First-principles data

Ag2 Hg1 O4 Si1 (I$\bar{4}$2m) was studied in PBEsol, where its D(E) averaged from about 0.2 eV below to about 0.2 eV above E$_{F}$ equals 0.317 states/eV per atom.

Ca1 Cu4 Pt1 (P$\bar{6}$m2) was studied in PBEsol, where its D(E) averaged from about 0.2 eV below to about 0.2 eV above E$_{F}$ equals 0.296 states/eV per atom, its Hill shear modulus equals 53.26 GPa, its modulus of elasticity (Hill average) equals 139.7 GPa, its stiffness matrix element C11 equals 180.1 GPa, its stiffness matrix element C12 equals 81.69 GPa and its stiffness matrix element C13 equals 89.43 GPa.

AlB2-type niobium diboride (P6/mmm) ([11$\bar{2}$0]–[0001] shear strain: +2.4%) was studied in r2SCAN+D3(BJ)+SOC, where its D(E) averaged from about 0.2 eV below to about 0.2 eV above E$_{F}$ equals 0.322 states/eV per atom, its avg. Fermi velocity v$_{F}$ equals 8.636 10⁵ m/s, its strain energy equals 4.052 meV per atom and its τ equals 5.824 GPa.

Within LAK, In3 S1 (R$\bar{3}$m) is found to have a D(E) averaged from about 0.2 eV below to about 0.2 eV above E$_{F}$ of 0.304 states/eV per atom and an avg. Fermi velocity v$_{F}$ of 8.154 10⁵ m/s.

TaVMo2 (C2/m) was studied in r2SCAN+D3(BJ)-ATM+SOC, where its D(E) averaged from about 0.2 eV below to about 0.2 eV above E$_{F}$ equals 0.811 states/eV per atom and its avg. Fermi velocity v$_{F}$ equals 5.322 10⁵ m/s.

Within r2SCAN, Cr1 V3 (P4/mmm) is found to have a D(E) averaged from about 0.2 eV below to about 0.2 eV above E$_{F}$ of 1.409 states/eV per atom and an avg. Fermi velocity v$_{F}$ of 3.723 10⁵ m/s.

Ta2MoZn (P4/mmm) was studied in LDA, where its D(E) averaged from about 0.2 eV below to about 0.2 eV above E$_{F}$ equals 0.408 states/eV per atom.

Si4 Ta1 Zr5 (P4/m) was studied in vdW-DF3-opt1, where its D(E) averaged from about 0.2 eV below to about 0.2 eV above E$_{F}$ equals 0.629 states/eV per atom.

Within HSE06, RhCu4Al3 (P3m1) is found to have a D(E) averaged from about 0.2 eV below to about 0.2 eV above E$_{F}$ of 0.252 states/eV per atom.

As measured, Ni0.5Pt0.5 (alloy, Fm-3m) has an ordered moment of 0.28 μB (for Ni, magnetic diffuse neutron scattering). PtNi (R-3m) was studied in r2SCAN+rVV10, where its D(E) averaged from about 0.2 eV below to about 0.2 eV above E$_{F}$ equals 0.625 states/eV per atom, its avg. Fermi velocity v$_{F}$ equals 5.516 10⁵ m/s, its DOS spin polarization near E$_{F}$ equals -42.95 % and its largest atomic spin magnetic moment equals 0.981 μ_B.

Within PBEsol, CuGaSe2 (P3m1) is found to have a D(E) averaged from about 0.2 eV below to about 0.2 eV above E$_{F}$ of 0.179 states/eV per atom and an avg. Fermi velocity v$_{F}$ of 2.578 10⁵ m/s.

La1 Ni1 P1 (I4$_{1}$md) (using the LaNiAs cell parameters) was studied in OFR2, where its D(E) averaged from about 0.2 eV below to about 0.2 eV above E$_{F}$ equals 0.498 states/eV per atom.

Within HSE03+SOC, Co1 Si1 Ta4 (I422) ([110] axis strained uniaxially by +1.6%) is found to have a D(E) averaged from about 0.2 eV below to about 0.2 eV above E$_{F}$ of 0.741 states/eV per atom, a strain energy of 3.941 meV per atom and a uniaxial stress σ (positive in tension) of 4.978 GPa.

Within HSE12s+SOC, Cu3 In1 O2 (R$\bar{3}$m) is found to have a D(E) averaged from about 0.2 eV below to about 0.2 eV above E$_{F}$ of 0.032 states/eV per atom.

Within SCAN+rVV10, Al1 Ge1 Ta4 (I422) is found to have a D(E) averaged from about 0.2 eV below to about 0.2 eV above E$_{F}$ of 0.575 states/eV per atom.

Within PBEsol, Nb2 Ni1 V3 (R$\bar{3}$m) is found to have a D(E) averaged from about 0.2 eV below to about 0.2 eV above E$_{F}$ of 1.191 states/eV per atom, a Hill shear modulus of 77.16 GPa, a modulus of elasticity (Hill average) of 205.8 GPa, a stiffness matrix element C11 of 299.8 GPa, a stiffness matrix element C12 of 154.8 GPa and a stiffness matrix element C13 of 146.3 GPa.